| Crystal | Symmetry | System | Theory | Remark | Result | measured |
|---|---|---|---|---|---|---|
| CaZnO2 | R-3m | - | rigid-ion Morse (force field) | doubtful: it relaxed to a cell whose proportions differ from the given one's by over 8% | elastic stiffness constant C11 83.57 GPa; elastic stiffness constant C12 30.37 GPa; elastic stiffness constant C13 46.69 GPa; elastic stiffness constant C33 297.6 GPa; elastic stiffness constant C44 -54.15 GPa | - |
| Ca2In2S5 | P-3m1 | - | vdW-DF2 | - | volume per atom 27 A^3/atom | - |
| Cu6SiO8 | F-43m | - | DFT-r2SCAN | - | maximum local spin moment 0.595 μ_B | - |
| Ta3HfW2 | P4/mmm | - | r2SCAN+SOC | - | DOS within ~0.2 eV of E_F 0.985 states/eV per atom | - |
| SnZr3STe7 | P3m1 | (0001) biaxial strain, ε_∥ = -3.6%, ε_⊥ = 0 | MS-PBEl | - | DOS within ~0.4 eV of E_F 0.366 states/eV per atom | - |
| BiScS3 | P21/m | - | DFT-PBEsol | - | calculated lowest direct band-gap energy E_dir 1.635 eV | - |
| Ta5Mo | Cmmm | - | DFT-r2SCAN | - | DOS within ~0.4 eV of E_F 1.112 states/eV per atom; highest Γ-point phonon frequency of the simulation cell 194.2 cm⁻¹ | - |
| ordered Hg0.25Mg0.75Te | Amm2 | - | DFT-r2SCAN | - | formation energy from the elements -0.8 eV per atom | - |
| 3R-InCuO2 | - | - | DFT-PBEsol | - | lattice thermal conductivity at room temperature, averaged over x, y and z 27.75 W/m-K; in-plane (⊥ c) lattice thermal conductivity at room temperature 24.27 W/m-K; lattice thermal conductivity in the c direction at room temperature 34.70 W/m-K; directionally averaged lattice thermal conductivity at room temperature without isotope scattering 28.41 W/m-K | - |
| WHfS3Se | P3m1 | - | rVV10 | - | formation energy from the elements -1.0 eV per atom | - |
| MgHg2Zn2Te5 | R3m | - | PET-MAD-S 1.6 (machine-learned potential) | - | compression modulus 41 GPa | - |
| KIF2 | P63/mmc | under biaxial strain of +1.5% in the (10-10) plane | HLE17 | - | calculated lowest direct band-gap energy E_dir 2.546 eV | - |
| Sr2Cr2OSe2F2 | I4/mmm | at 12 GPa | DFT-HSE06 | - | volume per atom 16 A^3/atom | - |
| RbCdSbBr3Cl3 | P1 | uniaxially strained by -0.8% along [100] | DFT-PBEsol | - | frequency of the lowest Γ-point optical mode (negative values denote imaginary frequencies) 25.06 cm⁻¹; average high-frequency dielectric constant 3.476; long-wavelength refractive index n_∞ averaged over polarisation directions 1.865 | - |
| PtAl3 | P-3m1 | - | DFT-r2SCAN | - | DOS within ~0.2 eV of E_F 0.329 states/eV per atom; average electron speed at the Fermi level 7.075 10⁵ m/s; ħω_p (directional average) 6.788 eV; bare in-plane plasma frequency ω_p,ab 7.121 eV; ρ_0λ averaged over transport directions 10.47 10⁻¹⁶ Ω m²; ab-plane ρ × λ 10.09 10⁻¹⁶ Ω m² | - |
| AuPd3 | I4/mmm | - | DFT-r2SCAN | - | electrical resistivity at 300 K 12 uOhm cm | - |
| Ba2GaNbO6 | Fm-3m | - | DFT-HSE06 | - | calculated lowest direct band-gap energy E_dir 4.845 eV | - |
| Mg2CuGaS4 | I-42m | - | DFT-r2SCAN | - | formation energy from the elements -1.2 eV per atom | - |
| Pd3GeSi2 | P4/mmm | - | DFT-PBEsol | - | volume per atom 15 A^3/atom | - |
| Mg4IrCu3 | P4/mmm | - | DFT-r2SCAN | - | a-axis lattice constant 4.418 Å; c lattice constant 6.161 Å; mass per unit volume 6.628 g/cm3; mean nearest-neighbor separation 2.687 Å | - |
| AgCaYF6 | P3 | - | HISS | - | calculated lowest direct band-gap energy E_dir 6.737 eV | - |
| hexagonal MnCoGe | P63/mmc | - | DFT-r2SCAN | without LO-TO splitting | highest-frequency Γ mode without LO–TO splitting 301 cm⁻¹ | - |
| Ba2MgAl7 | P-4m2 | - | DFT-PBEsol | - | elastic stiffness constant C44 46.16 GPa; Poisson's ratio from the Hill-averaged bulk and shear moduli 0.205; longitudinal sound velocity v_l (polycrystalline) 5.479 km/s; polycrystalline transverse sound velocity 3.336 km/s; elastic Debye temperature θ_D 382.3 K | - |
| GeSi3 | P-4m2 | -0.75% biaxial strain in the (001) plane | optPBE-vdW | - | volume per atom 21 A^3/atom | - |
| ZrAg3 | P63/mmc | - | DFT-PBEsol | - | DOS within ~0.2 eV of E_F 0.838 states/eV per atom; Hill-averaged shear modulus G_H 18.47 GPa; aggregate Young's modulus Y (VRH) 52.76 GPa; elastic stiffness constant C11 137.7 GPa; elastic stiffness constant C12 132.3 GPa; elastic stiffness constant C13 86.85 GPa | - |
| TiGeO4 | I41/a | - | DD-r2SCANH+SOC | - | calculated lowest direct band-gap energy E_dir 4.627 eV | - |
| Ag3PtCu2Al2 | Fmmm | - | DFT-PBEsol | - | volume per atom 14 A^3/atom | - |
| HgSc2Se2Te2 | C2 | under biaxial strain of -1.5% in the (001) plane | DFT-r2SCAN | - | calculated band gap 1.2 eV | - |
| SnO2 | P3221 | - | AM05 | - | volume per atom 18 A^3/atom | SnO2 (P42/mnm): volume 11.91 Å³/atom (diffraction) |
| KInC2O6 | R-3 | - | DFT-r2SCAN | - | static dielectric constant ε_0 7 | - |
| scheelite-type barium molybdate(VI) | - | uniaxially strained by +1.6% along [100] | DD-r2SCANH | - | calculated lowest direct band-gap energy E_dir 7.020 eV | unstrained BaMoO4 (scheelite, I41/a): optical gap 4.5 eV (powder, ball-milled 5 h at 500 rpm, crystallite size 24 nm, UV-Vis absorption) |
| Cs2Fe4Se3S | Amm2 | - | DFT-PBEsol | - | DOS within ~0.2 eV of E_F 0.406 states/eV per atom; Hill-averaged shear modulus G_H 43.21 GPa; aggregate Young's modulus Y (VRH) 105.0 GPa; Poisson's ratio from the Hill-averaged bulk and shear moduli 0.215; longitudinal sound velocity v_l (polycrystalline) 4.355 km/s; polycrystalline transverse sound velocity 2.623 km/s | - |